DFT results

r2SCAN run on SnGe [P3m1], at 4.5 GPa (remark: without LO-TO splitting) finished: ω_max(Γ) = 258 cm-1
Hartree-Fock run on Cd4SSe3 [Pmn21], at 6 GPa (remark: without LO-TO splitting) finished: ω_max(Γ) = 300 cm-1
PET-OMat-S (machine-learned potential) run on tetragonal Sc₂Zr₂CoNiZn₂ [I4mm, no. 107], at 2 GPa (remark: without LO-TO splitting) finished: ω_max(Γ) = 251 cm-1
r2SCAN run on tetragonal MgGa₂Se₄ (magnesium gallium selenide) [P4̄2m, no. 111] (remark: without LO-TO splitting) finished: ω_max(Γ) = 298 cm-1
PBEsol run on cubic CaAl₃ [Fm3̄m, no. 225] (remark: without LO-TO splitting) finished: ω_max(Γ) = 274 cm-1
r2SCAN run on CoSi [Pnma], +1.2% biaxial strain in the (001) plane (remark: without LO-TO splitting) finished: ω_max(Γ) = 448 cm-1 [experiment: unstrained CoSi (P213): highest zone-centre phonon 420 cm⁻¹ (single crystal, infrared reflectivity)]
PET-OMat-S+D3(BJ) (machine-learned potential) run on InGa4As5 [I-4m2] (remark: without LO-TO splitting) finished: ω_max(Γ) = 269 cm-1
PET-MAD-S 1.6 (machine-learned potential) run on monoclinic Ba₂CaNbO₆ [C2/m, no. 12], -4.5% uniaxial strain along [100] (remark: without LO-TO splitting) finished: ω_max(Γ) = 767 cm-1
PBEsol run on KS8 [I4/mmm] (remark: without LO-TO splitting) finished: ω_max(Γ) = 681 cm-1
PET-OMat-S (machine-learned potential) run on Ti3InN [Pm-3m], -1% biaxial strain in the (001) plane (remark: without LO-TO splitting) finished: ω_max(Γ) = 587 cm-1
r2SCAN run on In4PAsSb2 [Pmm2], at 6 GPa (remark: without LO-TO splitting) finished: ω_max(Γ) = 325 cm-1
r2SCAN run on tetragonal RbF₂ [I4/mmm, no. 139], +3% uniaxial strain along [100] (remark: without LO-TO splitting) finished: ω_max(Γ) = 420 cm-1
r2SCAN+D3(BJ) run on ZrTe [P4/nmm], +1.2% biaxial strain in the (001) plane (remark: without LO-TO splitting) finished: ω_max(Γ) = 199 cm-1
r2SCAN run on monoclinic BiSbV₂O₈ [P2, no. 3], +4.5% biaxial strain in the (100) plane, other dimensions held (remark: without LO-TO splitting) finished: ω_max(Γ) = 903 cm-1
LDA run on rhombohedral CuCNTe [R3m, no. 160] (remark: without LO-TO splitting) finished: ω_max(Γ) = 2177 cm-1
optB86b-vdW run on B1 scandium monosulphide, -2.25% uniaxial strain along [001] (remark: without LO-TO splitting) finished: ω_max(Γ) = 368 cm-1
HSE06+D3(BJ) run on monoclinic HfTiSe₂Te₂ [P2/m, no. 10], -1% uniaxial strain along [010] (remark: without LO-TO splitting) finished: ω_max(Γ) = 278 cm-1
r2SCAN run on Rb3LiI8 [Cm] (remark: without LO-TO splitting) finished: ω_max(Γ) = 323 cm-1
LDA run on orthorhombic SbH (antimony monohydride) [Ama2, no. 40] (remark: without LO-TO splitting) finished: ω_max(Γ) = 1757 cm-1
HSE06 run on L12 Pt₃In, +2.4% uniaxial strain along [001] (remark: without LO-TO splitting) finished: ω_max(Γ) = 184 cm-1
HSE06 run on rhombohedral W₄Nb₃ [R3̄m, no. 166] (remark: without LO-TO splitting) finished: ω_max(Γ) = 251 cm-1
HSE06 run on VTaO5 [C2/c] (remark: without LO-TO splitting) finished: ω_max(Γ) = 1047 cm-1
PET-OMat-S (machine-learned potential) run on rhombohedral MgPb₂Sn₂S₅ [R3m, no. 160] (remark: without LO-TO splitting) finished: ω_max(Γ) = 278 cm-1
PBEsol run on tetragonal Ga₅P₂As₂Sb [I4̄m2, no. 119] (remark: without LO-TO splitting) finished: ω_max(Γ) = 350 cm-1